Calculated properties

Formula  Space group  Case  experimental value  Method  Remark  Result
HfZr4MoSi4  P4/m  on the lattice of HfTi4MoSi4  -  TPSS  -  mean density of states in a window of roughly ±0.2 eV centred on EF 0.352 states/eV per atom
NbW3S4Se4  P-6m2  -  -  PBEsol+DMFT  -  largest long-lived d-shell local moment in the paramagnetic state 0.221 μB; largest unscreened (instantaneous) d-shell local moment 1.709 μB; quasiparticle mass enhancement 1.114
SnGa4S7  Pc  +2% biaxial strain in the (001) plane  -  MACE-MPA-0 (machine-learned potential)  -  strain energy per atom 4.233 meV atom⁻¹; mean in-plane stress (negative in compression) 1.309 GPa
VGaF3  Pm-3m, cubic  (001)-plane biaxial strain: -2%  -  HSE06 hybrid DFT  -  atomic volume 13.8 Å^3/atom
LuTaO4  I4_1/amd, tetragonal  -  -  HSE06 hybrid DFT  -  ΔEf -3.25 eV per atom
Si2CGe  Cmm2, orthorhombic  +3% strain along the [001] axis, no transverse cell relaxation  -  AM05  -  mean density of states in a window of roughly ±0.4 eV centred on EF 0.065 states/eV per atom
NbV2CrN4  Cmmm  -  -  GGA-PBEsol  -  mean density of states in a window of roughly ±0.2 eV centred on EF 0.815 states/eV per atom; electron spin polarization in an energy window around EF 6.25 %; largest local magnetic moment (spin contribution) 1.872 μB
Cd2Hf3O8  C2/m, monoclinic  -  -  HSE06 hybrid DFT  doubtful: it includes the strain energy of another functional's geometry  ΔEf -2.86 eV per atom
SrTlO6Br  P312  on the lattice of SrTlO6I  -  r2SCAN meta-GGA  doubtful: two programs disagree under PBEsol  computed energy gap 1.03 eV
LaFeCo  Imma, orthorhombic  at the lattice parameters of ScFeCo  -  GAM  -  net spin moment 0.87 μB per atom
CuAlSe2  P63/mmc  -  CuAlSe2 (chalcopyrite, I-42d): refractive index = 2.6  r2SCAN meta-GGA  -  strong-absorption edge at α = 10 × 10⁴ cm⁻¹ 2.685 eV; R(589 nm) 25.98 %; real refractive index (589 nm) 3.078; extinction coefficient κ (λ = 589 nm) 0.063; real refractive index (193 nm) 2.463; extinction coefficient κ (λ = 193 nm) 2.012
HfCrNb2C4  C2/m, monoclinic  AFM, alternating (010) planes  -  GGA-PBEsol  -  computed energy gap 0.00 eV
C9H9ClO3  P2_1, monoclinic  under 2 GPa pressure  C9H9ClO3 (P21): a = 6.377, b = 6.972, c = 10.514 Å (122 K, on the paper's own axes)  r2SCAN+D3(BJ)  doubtful: two programs disagree under rVV10  cell parameter along the c axis 10.32 angstrom
Mg3Cu3As4  P-43m, cubic  -  -  PET-OMat-S (machine-learned potential)  -  Hill-averaged shear modulus GH 16.90 GPa; Hill Young's modulus EH 46.58 GPa; elastic tensor component C11 86.48 GPa; elastic tensor component C12 52.57 GPa; elastic tensor component C44 16.86 GPa; polycrystalline Poisson's ratio ν (Hill average) 0.379
MgZnSiAl2  I4mm, tetragonal  -  -  TASK  doubtful  real refractive index (193 nm) 0.604
Li2O  P42/mnm  -  Li2O (Fm-3m): Young's modulus = 140 GPa (ceramic)  MACE-MPA-0 (machine-learned potential)  -  Hill-averaged shear modulus GH 30.54 GPa; Hill Young's modulus EH 78.92 GPa; elastic tensor component C11 71.37 GPa; elastic tensor component C12 63.28 GPa; elastic tensor component C13 36.96 GPa; elastic tensor component C33 167.5 GPa
B2Br3I3  P-6, hexagonal  under 3 GPa pressure  -  HSE06+BSE  -  binding energy E_bind of the lowest momentum-direct exciton 0.980 eV
Cu3Ag  Pm-3m, cubic  at the lattice parameters of Pt3Ag  -  GGA-PBEsol  -  mean density of states in a window of roughly ±0.2 eV centred on EF 0.370 states/eV per atom; ⟨vF⟩ 8.921 10⁵ m/s
TiRh4Zn2Ge  P4/mmm  -  -  HSE06 hybrid DFT  -  atomic volume 13.5 Å^3/atom
BiP  Pnma, orthorhombic  under 0.5 GPa pressure  -  r2SCAN meta-GGA  -  atomic volume 24.5 Å^3/atom
Co3NiGe4  C2/m  -  -  DFT-LDA  -  mean density of states in a window of roughly ±0.2 eV centred on EF 0.534 states/eV per atom
Au5NiSb  P4/mmm, tetragonal  -  -  GGA-PBEsol  -  mean density of states in a window of roughly ±0.2 eV centred on EF 0.533 states/eV per atom; Hill-averaged shear modulus GH 27.20 GPa; Hill Young's modulus EH 76.34 GPa; elastic tensor component C11 155.2 GPa; elastic tensor component C12 119.1 GPa; elastic tensor component C13 118.4 GPa
rutile SnO2  -  -  -  GGA-PBEsol  -  direction-averaged hole mass mh (harmonic mean) 1.435 mₑ
PdO2F  C2221  -  -  GGA-PBEsol  without LO-TO splitting  highest phonon wavenumber at q = 0 (without LO–TO splitting) 1061 cm-1
PtSnSe3  C2/m, monoclinic  -  -  GLLB-SC  doubtful  effective mass of electrons 0.31 mₑ
Zn4AlGaO7  P6_3/mmc, hexagonal  (0001)-plane biaxial strain: -3%  -  r2SCAN meta-GGA  -  out-of-plane strain normal to (0001) 2.160 %
MnPd2Ni  P4/mmm  -  -  DFT-LDA  not the ground state  net spin moment 1.11 μB per atom
Pb2ZrSnO6  Pm  -  -  PBE0@PBE  -  computed energy gap 4.49 eV
NbPt2  Fd-3m, cubic  -  -  WC  doubtful: it includes the strain energy of another functional's geometry  ΔEf -0.29 eV per atom
Gd3Si7  Cmmm  -  -  r2SCAN meta-GGA  -  ΔEf -0.34 eV per atom
Au3Cu  Pmmn, orthorhombic  +1.6% biaxial strain parallel to (001), zero out-of-plane strain  -  r2SCAN meta-GGA  -  mean distance to the closest neighbouring atom 2.813 angstrom; minimum first-shell distance around Cu 2.830 angstrom; largest Cu–ligand distance in the first coordination shell 2.903 angstrom
TiWAs2  Pmc2_1, orthorhombic  -  -  GGA-PBEsol  -  mass per unit volume 9.753 g/cm³; mean distance to the closest neighbouring atom 2.498 angstrom; unit-cell edge length a 3.348 angstrom; b 6.436 angstrom; cell parameter along the c axis 6.029 angstrom; W-site bond length averaged over the 6 nearest neighbours 2.588 angstrom